First-principles data

At the revPBE level, ordered Sn0.5Ge0.5O2 (P2_1/c, No. 14) shows a computed bandgap of 0.18 eV.

Measurements on bulk SiO2 (P42/mnm) find an optical gap of 8.75 eV (single crystal, 290 K, optical absorption threshold). At the HSE06@PBE level, the (001) surface of stishovite (SiO2) (P42/mnm) (5.4 Å film) shows a computed bandgap of 6.25 eV.

As measured, bulk GaP0.5As0.5 (alloy, F-43m) has a band gap of 2.05 eV. According to HSE06@PBE, the (1 0 0) face of ordered GaP0.5As0.5 (P-4m2, No. 115) (5.9 Å film) has a computed bandgap of 0.79 eV.

At the PBE+D3(BJ) level, ordered Si0.5Ge1.5N2O (P1, No. 1) shows a computed bandgap of 3.10 eV.

At the HSE06 level, the (001) surface of Nb2HfO6 (P42/mnm) (17.9 Å film) (remark: doubtful: the cells may differ in a second way, such as a distortion that only some of them made, so their differences needn't come from the stated change) shows a computed bandgap of 1.50 eV.

Measurements on MoSSe (P3m1) find an optical gap of 1.78 eV (film, 1 layer, 0 K, photoluminescence of the neutral exciton). At the revTPSS level, 3R-MoSSe (R3m, No. 160) shows a computed bandgap of 0.66 eV.

At the PBEsol level, Nb3Ti (Fm-3m, No. 225) shows a computed bandgap of 0.00 eV.

At the HSE06@PBE level, SnZrHf2O8 (Cm, No. 8) shows a computed bandgap of 5.29 eV.

Measurements on bulk SnAu (B8_1, P63/mmc) find a band gap of 0 eV (a metal, no gap). According to PW91, the (11-20) face of NiAs-type SnAu (8.7 Å film) has a computed bandgap of 0.00 eV.

At the HSE06@PBE level, SnGe2S5O (P1, No. 1) shows a computed bandgap of 2.62 eV.

Experimentally, MnSe0.5Te0.5 (alloy, P63mc) has a band gap of 2.7 eV (film, UV-visible optical transmission). At the PBEsol level, the (11-20) face of ordered MnSe0.5Te0.5 (R3m, No. 160) (8.5 Å film) (remark: not the ground state) shows a computed bandgap of 0.00 eV.

At the HSE03 level, an isolated sheet of bismuth(III) bromide (P-31m, No. 162) (1 layer) shows a computed bandgap of 3.57 eV.

In experiments on bulk BaSi2 (orthorhombic, BaSi2 type, Pnma), the band gap is 1.3 eV (300 K, indirect; one of two listed values). According to PBE+D3, the (11-20) face of barium silicide (P6/mmm, No. 191) (6.2 Å film) has a computed bandgap of 0.00 eV.

According to PBEsol, a slab cut parallel to the (0001) plane of Mo5W2 (about 13 Å thick ({111} on the underlying cubic axes), with Re for the outermost Mo) has a computed bandgap of 0.00 eV.

Experimentally, MgGeN2 (Pna21) has a band gap of 4.28 eV (film, optical transmittance). According to HSE06, MgGeN2 (P3m1) has a computed bandgap of 1.26 eV.

At the PBE level, the (1 0 0) face of Cu2LiP2 (I4/mmm, No. 139) (7.8 Å film) shows a computed bandgap of 0.00 eV.